Calculated properties

LDA gives tetragonal Co2 Ge1 Pt1 Si2 [P4/mmm] (remark: doubtful: it includes the strain energy of another functional's geometry) a formation enthalpy of -0.29 eV per atom. r2SCAN+D3(BJ) gives monoclinic F3 H1 [P2_1/m] (remark: doubtful: it relaxed to a cell whose proportions differ from the given one's by over 8%) a formation enthalpy of -0.79 eV per atom. vdW-DF gives orthorhombic Al1 Ga4 In1 P6 [Pmm2] (remark: doubtful: it includes the strain energy of another functional's geometry) a formation enthalpy of -0.42 eV per atom. r²SCAN predicts that trigonal F6 Mo1 Na2 [P-31m] has a formation enthalpy of -2.89 eV per atom. PET-OMat-S (machine-learned potential) gives tetragonal Ag1 Nb1 Si2 [P4/nmm] a formation enthalpy of -0.21 eV per atom. MS2 predicts that AgAuZnSiSe4 [I-4] (remark: doubtful: it includes the strain energy of another functional's geometry) has a formation enthalpy of -0.20 eV per atom. r²SCAN gives triclinic Al5 Co1 Rh2 W2 [P1] (ordered P1 structure) a formation enthalpy of -0.47 eV per atom. TM predicts that tetragonal Al3 Au4 La1 [P4/mmm] has a formation enthalpy of -0.45 eV per atom. r²SCAN gives orthorhombic O1 P3 Ta1 Y2 [Immm] a formation enthalpy of -1.57 eV per atom. HSE gives tetragonal Ag2 Mn1 O2 Se2 Sr2 [I4/mmm] a formation enthalpy of -1.62 eV per atom. BEEF-vdW predicts that orthorhombic Co1 Ta3 W2 [Cmmm] (remark: doubtful: it includes the strain energy of another functional's geometry) has a formation enthalpy of -0.06 eV per atom. HSE predicts that tetragonal Al4 As1 P1 Sb2 [I-42m] (remark: doubtful: it includes the strain energy of another functional's geometry) has a formation enthalpy of -0.43 eV per atom. PET-OMat-S (machine-learned potential) gives TaCo [Pm-3m] (remark: not the ground state) a formation enthalpy of -0.14 eV per atom. r²SCAN gives rhombohedral Mn1 Ni6 [R-3m] a formation enthalpy of 0.02 eV per atom. r²SCAN predicts that La3NiO [Pm-3m] has a formation enthalpy of -1.11 eV per atom. MACE-MPA-0 (machine-learned potential) predicts that M'-type yttrium orthotantalate has a formation enthalpy of -3.43 eV per atom. In the lab, it shows a formation enthalpy of -2067 kJ/mol (M' monoclinic, powder, 298 K, oxide melt solution calorimetry with literature oxide enthalpies).